Computed values

* ordered Sc0.6Ga0.4N [C2/m], using the Sc3Al2N5 cell parameters: LDA calculated minimum direct energy gap 1.229 eV
* Ga2Al5As5Sb2 [R3m]: HSE06 calculated minimum direct energy gap 1.162 eV
* Pb2ScSbO6 [P4/mmm]: LDA calculated minimum direct energy gap 2.038 eV
* ordered Cd0.25Mg0.75O [P3m1]: PBEsol+D3 calculated minimum direct energy gap 1.095 eV
* B5N2P3 [Imm2], +2% equibiaxial strain in (010): HSE06@PBE calculated minimum direct energy gap 1.654 eV
* LiGe2N3 [Cmc21], using the LiSi2N3 cell parameters: HSEsol calculated minimum direct energy gap 4.974 eV [expt.: unstrained LiGe2N3 (Cmc21): band gap 4.16 eV]
* Ge7Si5 [P3m1], -1.5% equibiaxial strain in (10-10): r2SCAN calculated minimum direct energy gap 0.409 eV
* BaCaTi2O6 [P4mm], -3% biaxial strain in the (001) plane: GW (G₀W₀@PBE) calculated minimum direct energy gap 4.305 eV
* TiO2-II [Pbcn], +1% [001] uniaxial strain: GFN1-xTB (tight binding) calculated minimum direct energy gap 2.014 eV [expt.: unstrained TiO2 (anatase, I41/amd): smallest direct gap 3.98 eV (experiment quoted from earlier work)]
* AlBN2 [P3m1], -3% equibiaxial strain in (0001): HSE06 calculated minimum direct energy gap 6.478 eV
* TiZr2HfO8 [Cmm2], -4.5% equibiaxial strain in (001): HSE06 calculated minimum direct energy gap 4.481 eV
* Al2GaP3 [P3m1]: PBE+D3(BJ) calculated minimum direct energy gap 2.159 eV
* CdGeO3 [R-3c], +1% equibiaxial strain in (0001): r2SCAN calculated minimum direct energy gap 1.587 eV
* elpasolite InKCs2F6 [Fm-3m], strained +3% in shear between [110] and [001]: PBE calculated minimum direct energy gap 5.458 eV
* In4TeSe2S [P3m1]: HSE06 calculated minimum direct energy gap 0.980 eV
* ordered Ge0.5Si0.5O2 [C2221], strained +2.4% in shear between [010] and [100]: mBJ calculated minimum direct energy gap 6.497 eV
* ordered In2S1.5Se1.5 [P2/m]: r2SCAN+D4 calculated minimum direct energy gap 0.748 eV
* MgSnPbBr6 [P312]: PBEsol calculated minimum direct energy gap 1.905 eV
* SnHfSr2O6 [P4/mmm], at p = 10 GPa: PBE0@PBE calculated minimum direct energy gap 6.185 eV
* CoVSi [F-43m], -3% equibiaxial strain in (001): GW (G₀W₀@PBEsol) calculated minimum direct energy gap 1.513 eV
* cubic ZnRbF3: HSE06@PBE calculated minimum direct energy gap 7.060 eV
* ordered In0.25Ga0.75N [P63mc]: LDA calculated minimum direct energy gap 1.173 eV [expt.: In0.25Ga0.75N (alloy, wurtzite, P63mc): band gap 2.71 eV (film, spectroscopic ellipsometry)]
* Ga4PAs2Sb [Pm]: r2SCAN calculated minimum direct energy gap 0.357 eV
* GaS, sheet, on the lattice of GaSe: HSE06@PBE calculated minimum direct energy gap 2.201 eV